Simulation summary

## AuBi2 [Fm-3m], (111) surface, 12.3 Å film
GGA-PBEsol results
calculated bandgap energy: 0.00 eV

## Ge3Si(11-20) surface [#160], 11.8 Å slab, dangling bonds saturated with H
PBEsol+D3(BJ)-ATM results
ionization potential: 4.30 eV

## Al6SbP2As3 [P31m]
GGA-PBE results
hole effective mass mh* harmonically averaged over directions: 0.310 m₀
polycrystalline shear modulus in the Voigt-Reuss-Hill approximation: 39.65 GPa
VRH Young's modulus: 99.57 GPa
Γ-point frequency of the computational cell's topmost phonon branch: 414.3 cm-1
ν_VRH: 0.256
calculated Vickers hardness (empirical relation): 5.987 GPa

## Bi2Sb2S3Te3 [Cm]
PBE+D3 results
V/N: 29.3 Å³ per atom

## LaRu3Si2 [P6/mmm]
GGA-PBEsol results
average DOS within approximately ±0.4 eV of the Fermi level: 0.844 states/eV per atom

## InAlPAs [R3m], neutral O interstitial, 28-atom cell, from the pure elements
revTPSS results
remark: doubtful: it includes the strain energy of another functional's geometry
energy of formation: -2.56 eV

## delafossite silver indium oxide(11-20) surface, film thickness 9.9 Å
GGA-PBEsol results
average nearest-neighbour interatomic distance: 2.067 Å
extent of the slab's atomic coordinates along the surface normal: 8.259 Å
shortest interatomic distance d_min: 2.027 Å

## Cu2InGaO4 [#164], neutral oxygen monovacancy (next to 1 Cu and 3 Ga), periodic cell with 32 atoms
GGA-PBEsol results
mean outward relaxation of the nearest neighbours around the defect: -0.085 Å
greatest distance moved by any host atom: 0.497 Å

## Cs2PbGeI4Br2 [#139]
GGA-PBE results
remark: doubtful: it includes the strain energy of another functional's geometry
heat of formation: -1.15 eV/atom

## TaVN2(11-20) surface [#187], film thickness 8.6 Å
PET-MAD-S 1.6 (machine-learned potential) results
surface formation energy: 3.34 J/m2

## titania(10-11) surface [#180], film thickness 3.9 Å
GGA-PBEsol results
surface formation energy: 0.54 J/m2
experiment: TiO2 (rutile, P42/mnm): mean surface energy = 2.2 J/m² (surface enthalpy)

## Sn2S3Se [#8], 2D slab, 4-layer
HSE06@PBE results
remark: doubtful
electron affinity: 4.89 eV

## Ba2ZrSnO6 [Fm-3m], In substituting for Zr, 1 in 4
GGA-PBE results
unit-cell edge length a: 8.440 Å
⟨dNN⟩ (dopant site, 6-fold coordination): 2.166 Å
relative change in volume per atom: 0.807 %

## orthorhombic tridymite (silicon dioxide) [#20], (110) facet, film thickness 13.2 Å
GGA-PBE results
average nearest-neighbour interatomic distance: 1.592 Å
extent of the slab's atomic coordinates along the surface normal: 12.05 Å
shortest interatomic distance d_min: 1.535 Å

## tetragonal scheelite BVO, neutral vanadium monovacancy, periodic cell with 24 atoms
r²SCAN results
calculated max. energy gap near EF: 0.489 eV
calculated highest occupied to lowest unoccupied eigenvalue gap: 0.000 eV

## Cs4LiFeBr8 [#123], neutral bromine monovacancy (next to 1 Li), periodic cell with 28 atoms
WC results
remark: doubtful: the moment doesn't fit the electron count, so bands are partly filled on this k-mesh
net μ_spin per cell: 8.124 Bohr magnetons
largest atomic spin magnetic moment: 3.511 Bohr magnetons

## IrAl3 [P63/mmc], (11-20) surface, 6.4 Å film
GGA-PBEsol results
remark: doubtful: it includes the strain energy of another functional's geometry
surface formation energy: 1.50 J/m2

## Rh2Co4Ni [#44]
GGA-PBE results
V/N: 12.0 Å³ per atom

## Fe2Ni, (10-10)-oriented film, ≈10-Å-thick layer, film plane {211} in the underlying cubic frame, outermost Fe exchanged for Ru
LDA results
average DOS within approximately ±0.2 eV of the Fermi level: 1.575 states/eV per atom
spin polarization P close to the Fermi level: -7.28 %
largest atomic spin magnetic moment: 2.319 Bohr magnetons

## niobium(V) oxide [#59]
GGA-PBEsol results
V/N: 13.9 Å³ per atom
experiment: Nb2O5 (C2/c): volume = 11.91 Å³/atom (diffraction)

## Mg3Zn3S5Se [P3m1]
PBE+D3 results
calculated max. energy gap near EF: 1.932 eV
calculated highest occupied to lowest unoccupied eigenvalue gap: 1.932 eV

## MoWS4, 2D slab
PET-OMat-S (machine-learned potential) results
remark: doubtful: the cell and its end members may not have kept one structure
mixing energy relative to isostructural WS2 and MoS2 sheets: -0.606 meV per atom

## CdHgTe2(110) surface [#26], film thickness 8.0 Å
r²SCAN results
surface formation energy: 0.17 J/m2

## Al5P3As2 [#44]
HSE06@PBE results
calculated smallest valence-to-conduction band gap at the same k-point: 1.998 eV